Computed values

| crystal | symmetry | case | theory | atomic volume [Å3/atom] | expt. |
|---|---|---|---|---|---|
| CoGa3 intermetallic | P42/mnm, #136 | - | r2SCAN meta-GGA | 15.3 | volume 15.60 Å³/atom (diffraction) |
| potassium cobalt selenide KCo2Se2 | I4/mmm, #139 | - | r2SCAN meta-GGA | 20.9 | - |
| calcium ruthenium oxide Ca2RuO4 | P21/c, #14 | - | r2SCAN meta-GGA | 12.6 | Ca2RuO4 (Pbca): volume 12.69 Å³/atom (diffraction) |
| Ti2SiC | P63/mmc, #194 | spin polarisation off | r2SCAN meta-GGA | 12.9 | - |
| Ba2YTaO6 | I4/m | - | r2SCAN meta-GGA | 15.1 | - |
| magnesium iron oxide Mg3FeO4 | I4/mcm, #140 | - | r²SCAN+U | 9.6 | - |
| titanium iron antimonide Ti4FeSb2 | I4/mcm, #140 | - | r2SCAN meta-GGA | 18.6 | - |
| scandium manganese silicide ScMnSi2 | Pbam, #55 | - | r2SCAN meta-GGA | 14.8 | - |
| NiAl5 | I4/mcm | - | r2SCAN meta-GGA | 15.5 | - |
| Al5O3N3 | Pmm2, #25 | - | r2SCAN meta-GGA | 11.3 | - |
| YTl intermetallic | Cmcm, #63 | spin polarisation off | r2SCAN meta-GGA | 28.4 | YTl (Pm-3m): volume 26.39 Å³/atom (diffraction) |
| WO(PO4) | C2/c | - | r²SCAN+U | 12.3 | WO(PO4) (Pna21): volume 13.67 Å³/atom (diffraction) |
| NaSm2Rh2 intermetallic | Immm, #71 | - | r2SCAN meta-GGA | 22.3 | - |
| strontium copper fluoride Sr2CuF6 | Cmce, #64 | - | r²SCAN+U | 13.3 | volume 14.88 Å³/atom (diffraction) |
| silver zinc indium telluride AgZnInTe3 | Cm, #8 | - | r²SCAN+rVV10 | 31.7 | - |
| SrTi(BO3)2 | R-3 | - | r2SCAN meta-GGA | 11.3 | - |
| LaTi2Ir2 intermetallic | I4/mmm, #139 | - | r2SCAN meta-GGA | 20.0 | - |
| Cr2Ir2C | R-3m | - | r2SCAN meta-GGA | 11.4 | - |
| CrScTeO6 | P321, #150 | - | HSE06 hybrid DFT | 11.1 | - |
| MnAg2SiSe4 | Pmn21, #31 | - | r2SCAN meta-GGA | 24.8 | - |
| ZnCdSi2As4 | I-4, #82 | - | r²SCAN+rVV10 | 22.4 | - |
| Zr6ZnSn intermetallic | Fm-3m, #225 | - | r2SCAN meta-GGA | 21.4 | - |
| Sc4SiS3 | Cmmm, #65 | spin polarisation off | r2SCAN meta-GGA | 18.5 | - |
| rubidium sodium phosphide RbNa2P | Pmmn, #59 | - | r²SCAN+rVV10 | 29.3 | - |
| CdBaPF | P4/nmm, #129 | - | r²SCAN+rVV10 | 22.1 | - |
| Sr2Sn intermetallic | Pnma, #62 | - | HSEsol | 37.0 | volume 37.95 Å³/atom (diffraction) |
| barium gold phosphide BaAuP | P63/mmc, #194 | - | r2SCAN meta-GGA | 25.8 | - |
| lithium yttrium oxide Li5YO4 | P2/m, #10 | - | r2SCAN meta-GGA | 9.7 | - |
| cubic SrF2 | Fm-3m, #225 | - | r2SCAN meta-GGA | 16.2 | volume 16.26 Å³/atom (diffraction) |
| nickel iron sulfide Ni3FeS4 | P-43m, #215 | - | r2SCAN meta-GGA | 17.1 | - |
| magnesium molybdenum oxide MgMo2O4 | I-4m2, #119 | - | r2SCAN meta-GGA | 10.7 | - |
| manganese iron boride Mn2Fe21B6 | Fm-3m, #225 | - | r2SCAN meta-GGA | 10.5 | - |